| Compound | Symmetry | Case | Method | Remark | Result | measured |
|---|---|---|---|---|---|---|
| Ti2TaMo3 | P3m1 | - | EAM (force field) | - | bulk modulus K 175 GPa | - |
| tetragonal Ag-Sn compound AgSn2 | I4/mcm | - | TPSS | doubtful: it includes the strain energy of another functional's geometry | formation energy per atom -0.05 eV/atom | - |
| Ba2LaNbO6 | C2/m | -1% uniaxial strain along [100] | DFT (r2SCAN) | - | V/N 16.1 Å³/atom | unstrained Ba2LaNbO6 (C2/m): volume = 15.61 Å³/atom (300 K, diffraction) |
| orthorhombic GeO2 | Fddd | - | DFT-LDA | - | V/N 10.2 Å³/atom | GeO2 (P42/mnm): volume = 9.23 Å³/atom (diffraction) |
| EuGe2-type BaSi2 | - | - | DFT (r2SCAN) | - | ρλ perpendicular to the c-axis 26.16 10⁻¹⁶ Ω m²; ρ0 × λ (∥ c) 32.59 10⁻¹⁶ Ω m² | - |
| RbLiHfF6 | P312 | - | DFT (r2SCAN) | without LO-TO splitting | ω_max(Γ) 588 cm⁻¹ | - |
| cubic BiILi2O6 | Fm-3m | - | DFT (PBEsol) | - | V/N 14.1 Å³/atom | - |
| tetragonal Ti-Ir-Pt compound Ti3Ir2Pt | P4/mmm | (001) in-plane biaxial strain of -2.4% | PET-OMAD-S (machine-learned potential) | - | lowest optical phonon frequency at Γ (imaginary shown as negative) 63.56 cm⁻¹ | - |